First-principles data

Within LDA, Ti₂In [I4/mmm] is found to have a mean atomic volume of 17.5 Å3/atom. CdMgSSe [P3m1] was studied in LDA, where its mean atomic volume equals 24.7 Å3/atom. Ir₃Ni [P6̄m2] was studied in LDA, where its mean atomic volume equals 13.1 Å3/atom. In experiments on SiB6 (Pm-3m), the volume is 10.06 Å³/atom (diffraction). cubic SiB₆ was studied in r²SCAN, where its mean atomic volume equals 10.1 Å3/atom. Within r²SCAN, AlZrC₂ [R3̄m] is found to have a mean atomic volume of 11.5 Å3/atom. Ag2InAu [P4/mmm] was studied in SevenNet-0 (machine-learned potential), where its mean atomic volume equals 18.9 Å3/atom. Within MS2, zinc-blende BeS [F4̄3m] (-1.5% [111] uniaxial strain) is found to have a mean atomic volume of 14.1 Å3/atom. Within r²SCAN, TaTiWC₃ [I4mm] is found to have a mean atomic volume of 10.6 Å3/atom. In the lab, La3InN (Pm-3m) shows a volume of 26.96 Å³/atom (diffraction). Within MACE-MPA-0 (machine-learned potential), inverse perovskite La₃InN is found to have a mean atomic volume of 26.8 Å3/atom. ScAu4 [I4/m] was studied in GGA-PBEsol, where its mean atomic volume equals 17.2 Å3/atom. Experiment gives NiSb (P63/mmc) a volume of 17.22 Å³/atom (diffraction). breithauptite (NiSb) [P6₃/mmc] was studied in optB88-vdW, where its mean atomic volume equals 17.8 Å3/atom. ordered Mg₀.₅Zn₀.₅O [P4̄m2] was studied in GGA-PBE, where its mean atomic volume equals 12.3 Å3/atom. In experiments on K2Te (Fm-3m) at ambient pressure, the volume is 45.15 Å³/atom (diffraction). Within PBE+D4, K₂Te [Fm3̄m] (under an applied pressure of 1.5 GPa) is found to have a mean atomic volume of 41.8 Å3/atom. In experiments on CdTe (F-43m) at ambient pressure, the volume is 34.01 Å³/atom (diffraction). Within Stillinger-Weber (force field), CdTe (under an applied pressure of 1.5 GPa) is found to have a mean atomic volume of 32.8 Å3/atom. Within revTPSS, B3 BeSe is found to have a mean atomic volume of 17.2 Å3/atom. In experiments on LaOCl (P4/nmm) at ambient pressure, the volume is 19.46 Å³/atom (diffraction). LaOCl [P4/nmm] (under an applied pressure of 1.5 GPa) was studied in PET-MAD-S 1.6 (machine-learned potential), where its mean atomic volume equals 19.1 Å3/atom. In experiments on unstrained AuCu (P4/mmm), the volume is 14.39 Å³/atom (diffraction). Within GGA-PBEsol, L10 AuCu ((001) plane strained biaxially by +1%) is found to have a mean atomic volume of 14.3 Å3/atom. Within GGA-PBEsol, ordered CdTe₀.₅S₀.₅ [Cm] is found to have a mean atomic volume of 29.2 Å3/atom. When InP (F-43m) is measured, the volume is 25.03 Å³/atom (diffraction). Within GFN1-xTB (tight binding), InP is found to have a mean atomic volume of 26.7 Å3/atom. Within r²SCAN, WRuN [P4/nmm] is found to have a mean atomic volume of 11.5 Å3/atom. Measurements on AuCd (Pm-3m) find a volume of 18.30 Å³/atom (diffraction). AuCd [P6₃/mmc] was studied in SevenNet-l3i5 (machine-learned potential), where its mean atomic volume equals 23.2 Å3/atom. Experimentally, unstrained BaSe (Fm-3m) has a volume of 35.94 Å³/atom (diffraction). Within GGA-PBEsol, rock-salt BaSe (-1% [111] uniaxial strain) is found to have a mean atomic volume of 35.3 Å3/atom. Within GGA-PBEsol, Cd₂HgS₃ [P3m1] is found to have a mean atomic volume of 25.0 Å3/atom. HfTi₂C₃ [P3̄m1] was studied in GGA-PBEsol, where its mean atomic volume equals 10.7 Å3/atom.